DFT results

Crystal	Symmetry	Method	Remark	Highest zone-center phonon [cm⁻¹]	experiment
K2MgCoH6	P-3m1	DFT (PBEsol)	without LO-TO splitting	1524	-
MoPd3Si2	P4/mmm, tetragonal	SevenNet-l3i5 (machine-learned potential)	without LO-TO splitting	350	-
V7Cu	Im-3m, cubic	PET-OMAD-S (machine-learned potential)	without LO-TO splitting	293	-
Ba2UAu2S5	C2/m, monoclinic	r2SCAN meta-GGA	doubtful: the cell isn't fully relaxed; without LO-TO splitting	292	-
Lu6Cu2ZnAg3	I4mm, tetragonal	r2SCAN meta-GGA	without LO-TO splitting	135	-
Ni5CuSb2	R-3m, rhombohedral	DFT (PBEsol)	without LO-TO splitting	231	-
WCu4	R-3m, rhombohedral	PET-OMat-S (machine-learned potential)	without LO-TO splitting	240	-
NaTaF6	P42/mcm	PET-MAD-S 1.6 (machine-learned potential)	without LO-TO splitting	679	-
Y3Rh2ZnIn3	P-62m, hexagonal	PET-OMAD-S (machine-learned potential)	without LO-TO splitting	178	-
V8Cr	I4/mmm, tetragonal	MACE-MPA-0 (machine-learned potential)	without LO-TO splitting	268	-
Y4Ru4Ga	C2/m, monoclinic	SevenNet-0 (machine-learned potential)	without LO-TO splitting	218	-
Nb8Si	I4/mmm, tetragonal	DFT (PBEsol)	without LO-TO splitting	300	-
Na2Li2RhO4	C2/m, monoclinic	SevenNet-l3i5 (machine-learned potential)	without LO-TO splitting	594	-
Ga7NP6	R3m, rhombohedral	MACE-MPA-0 (machine-learned potential)	without LO-TO splitting	531	-
Sc4BiS3	I4/mmm, tetragonal	MACE-MPA-0 (machine-learned potential)	without LO-TO splitting	353	-
ZrSn2S3Se3	Cm, monoclinic	MACE-MPA-0+D3(BJ) (machine-learned potential)	without LO-TO splitting	292	-
ZrPt6Ag	P4/mmm	EAM (force field)	without LO-TO splitting	193	-
CdMnTe2	R3m	DFT (PBEsol)	not the ground state; without LO-TO splitting	187	-
Ag2CuSn	P4/mmm, tetragonal	DFT (PBEsol)	without LO-TO splitting	168	-
GaAlBP3	Imm2	MACE-MPA-0 (machine-learned potential)	without LO-TO splitting	488	-
PdFe8Pt3	P2/m	DFT (PBEsol)	without LO-TO splitting	277	-
Hf3Pt2CoAl3	P-62m, hexagonal	SevenNet-l3i5 (machine-learned potential)	without LO-TO splitting	305	-
C14H10	P21, monoclinic	r2SCAN+D3(BJ)	without LO-TO splitting	3213	highest zone-centre phonon = 3088 cm⁻¹ (295 K, Raman scattering)
SrB2O4	Cccm, orthorhombic	DFT (PBEsol)	without LO-TO splitting	1228	-
FeCoPt5	R3m, rhombohedral	EAM (force field)	without LO-TO splitting	245	-
Sr5Pt2Sn	I4/mcm	SevenNet-l3i5 (machine-learned potential)	without LO-TO splitting	126	-
ordered In0.8Al0.2P0.8Sb0.2	R3m, rhombohedral	GFN1-xTB (tight binding)	without LO-TO splitting	372	-
NbAu4	I4/m	HSE06 hybrid DFT	without LO-TO splitting	164	-
YbSbO4	I41/amd, tetragonal	DFT (PBEsol)	without LO-TO splitting	818	YbSbO4 (monoclinic, alpha-PrSbO4 type, P21/c): highest zone-centre phonon = 746 cm⁻¹ (powder, Raman spectroscopy)
HfZr2GeS8	C222	MACE-MPA-0 (machine-learned potential)	without LO-TO splitting	364	-
ordered In0.5Al3.5NP3	Pmm2, orthorhombic	PET-OMAD-S (machine-learned potential)	without LO-TO splitting	561	-
La3SeO3	R-3, rhombohedral	SevenNet-l3i5 (machine-learned potential)	without LO-TO splitting	403	-